First-principles data

crystal & space group & system & method & remark & result & lab value \\
\hline
ScIn2N3 & Cmc21 & +1% uniaxial strain along [001] & r²SCAN & - & volume 15.3 Å³ per atom & - \\
LiIO3 & P63 & - & GGA-PBE & - & volume 13.8 Å³ per atom & volume = 13.44 Å³/atom (diffraction) \\
CsK3Cl4 & R-3m & -2.4% uniaxial strain along [11-20], other dimensions held & SevenNet-l3i5+D3(BJ) (machine-learned potential) & - & energy relative to the unstrained cell 1.716 meV/atom; uniaxial stress, positive in tension -0.709 GPa & - \\
ordered W$_{0.5}$Mo$_{0.5}$Te$_2$ & - & two-dimensional structure, +2.4% biaxial strain in its plane & r²SCAN & - & calculated smallest direct gap 0.920 eV & - \\
tetragonal Al$_3$AsSb$_2$ & P$\bar{4}$m2 & +0.75% uniaxial strain along [001] & GGA-PBE & - & mean transverse strain -0.236 % & - \\
WTiO4 & Cmmm & +2% biaxial strain in the (010) plane, other dimensions held & LDA & - & calculated band gap 0.00 eV & - \\
orthorhombic Ag$_2$Cl$_3$K & Immm & - & GGA-PBEsol & - & density 4.345 g/cm³; mean distance to the nearest neighbour 2.702 Å; lattice constant a 3.993 Å; lattice constant b 5.885 Å; lattice constant c 11.75 Å; mean distance from the Ag site to its 6 nearest neighbours 2.783 Å & - \\
cubic CoFe & Pm$\bar{3}$m & - & EAM (force field) & - & volume 11.4 Å³ per atom & volume = 11.66 Å³/atom (diffraction) \\
beta-MnO2 & P42/mnm & +2.25% uniaxial strain along [110] & GGA-PBEsol & - & net moment 0.01 μB per atom & - \\
orthorhombic BiFeO$_6$PbTi & Imm2 & +1% biaxial strain in the (001) plane & GGA-PBEsol & - & net moment 0.50 μB per atom & - \\
BiO$_4$S$_4$ScTa$_2$ & - & two-dimensional structure & HSE06 & doubtful & ionization potential 6.00 eV & - \\
monoclinic ordered PdSi$_{0.25}$Ge$_{0.75}$ & Pm & - & PET-MAD-S 1.6 (machine-learned potential) & - & volume 15.9 Å³ per atom & - \\
tetragonal Ba$_2$O$_6$PbSn & P4/mmm & - & SevenNet-0 (machine-learned potential) & - & volume 15.6 Å³ per atom & - \\
orthorhombic BaCoF$_4$ & Cmc2$_1$ & - & PBE+U & - & largest spin moment on one atom 2.780 μB & ordered moment = 3.4 μB (for Co, 4.7 K) \\
cubic Ba$_2$O$_6$SnZr & Fm$\bar{3}$m & at 5 GPa & GGA-PBE & doubtful & static permittivity 26.9 & - \\
hexagonal InSc$_2$ & P6$_3$/mmc & - & r²SCAN & - & lattice constant a 5.045 Å; lattice constant c 6.288 Å; density 4.905 g/cm³; mean distance to the nearest neighbour 2.990 Å; shortest distance from In to its first shell of neighbours 2.913 Å; longest distance from In to its first shell of neighbours 3.310 Å & a = 5.05, c = 6.3 Å (powder) \\
trigonal CN$_3$Ru$_3$Ti & P3m1 & - & LAK & - & density of states within about 0.2 eV of the Fermi level 0.513 states/eV per atom & - \\
orthorhombic ordered W$_{0.5}$Mo$_{0.5}$ & Cmmm & +0.5% uniaxial strain along [001] & GGA-PBEsol & - & lattice constant a 3.139 Å; lattice constant b 4.433 Å; lattice constant c 4.476 Å; density 14.92 g/cm³; mean distance to the nearest neighbour 2.716 Å; shortest distance from W to its first shell of neighbours 2.716 Å & - \\
D022 Al$_3$Nb & - & - & GGA-PBEsol & without LO-TO splitting & top optical phonon 361 cm⁻¹ & - \\
rhombohedral FeLi$_2$N$_6$Os & R$\bar{3}$ & at 8 GPa & GGA-PBE & - & volume 9.1 Å³ per atom & - \\
L12 AuPd$_3$ & - & +2% biaxial strain in the (110) plane & EAM (force field) & - & lowest optical phonon at the zone centre (negative if imaginary) 102.0 cm⁻¹ & - \\
FeAl2F9 & P-3m1 & - & r²SCAN & - & net moment 0.00 μB per atom & - \\
orthorhombic Ge$_2$Si & Imm2 & at 8 GPa & GGA-PBEsol & - & longest distance from Ge to its first shell of neighbours 2.384 Å; change in volume -8.190 % & - \\
cubic ordered Nb$_{0.5}$Ta$_{0.5}$ & Pm$\bar{3}$m & - & GGA-PBEsol & - & calculated band gap 0.00 eV & - \\